DFT results

RbCsI₂ [P3̄m1]
functional: MACE-MPA-0 (machine-learned potential)
average volume per atom: 56.5 Å^3/atom

Mo₂W₃ [C2/m]
functional: PBEsol
average volume per atom: 15.6 Å^3/atom

Au [Fm-3m]
functional: PBE
average volume per atom: 17.9 Å^3/atom
observed: volume = 16.88 Å³/atom (293 K, diffraction)

Ni₃PtGe₄ [P4/mmm], at p = 5 GPa
functional: PBE
mean density of states in a window of roughly ±0.2 eV centred on EF: 0.492 states/eV per atom